{"formula": "PtSe2", "sg": "P-3m1", "xc": "DFT (LDA)", "V/N [Å^3/atom]": 19, "lab value": "volume = 20.18 Å³/atom (diffraction)"}
{"formula": "monoclinic TlGaSe2", "sg": "C2/c, #15", "case": "based on the r²SCAN-rVV10 crystal structure", "xc": "LAK", "calculated band gap [eV]": 1.8, "lab value": "band gap = 1.95 eV (monoclinic, indirect)"}
{"formula": "SrHI3O9", "sg": "P21/c", "xc": "r2SCANh", "V/N [Å^3/atom]": 15}
{"formula": "Pb2(VO)3(SeO3)5", "sg": "Pnma", "xc": "PBE+U", "formation energy [eV/atom]": -1.6}